magnesium molybdenum oxide (Mg₃MoO₆) (R-3) was studied in r²SCAN+U, where its magnetic moment equals 0.00 μB/atom.

Within r²SCAN, Br₆Hg₄O₅Sb₄ (P2₁/c) is found to have a magnetic moment of 0.00 μB/atom.

magnesium rhenium nitride (Mg₄ReN₅) (I4/m) was studied in r²SCAN+rVV10, where its magnetic moment equals 0.00 μB/atom.

Lu2IrH2 (I4/mmm) was studied in r²SCAN, where its magnetic moment equals 0.00 μB/atom.

Within r²SCAN, FNi₂Po₂ (R-3m) is found to have a magnetic moment of 0.00 μB/atom.

lanthanum aluminum nitride (LaAlN₂) (I-42d) was studied in r²SCAN, where its magnetic moment equals 0.00 μB/atom.

MnFeAl₂ intermetallic (P4/mmm) was studied in r²SCAN, where its magnetic moment equals 0.18 μB/atom. In experiments on MnFeAl2 (alloy, Pm-3m), the saturation moment per atom is 0.4725 μB (5 K, vibrating sample magnetometry).

Within r²SCAN+rVV10, Br₂ClK (Pnma) is found to have a magnetic moment of 0.00 μB/atom.

TlMoO2F3 (P21) was studied in r²SCAN, where its magnetic moment equals 0.00 μB/atom.

Within r²SCAN, vanadium chromium phosphide (VCrP₂) (P-6m2) is found to have a magnetic moment of 0.00 μB/atom.

lithium platinum selenide (Li₂PtSe₃) (C2/m) was studied in r²SCAN+rVV10, where its magnetic moment equals 0.00 μB/atom.

LiMgIn intermetallic (Pnma) was studied in r²SCAN, where its magnetic moment equals 0.00 μB/atom.

Within r²SCAN, Pa₂Ni intermetallic (I4/mcm) is found to have a magnetic moment of 0.00 μB/atom.

Within r²SCAN, Cu2PdWTe4 (P-42m) is found to have a magnetic moment of 0.00 μB/atom.

Sr2BiSbO6 (P21/c) was studied in HSE06, where its magnetic moment equals 0.00 μB/atom.

Within PBEsol, AcRuH3 (Pm-3m) is found to have a magnetic moment of 0.00 μB/atom.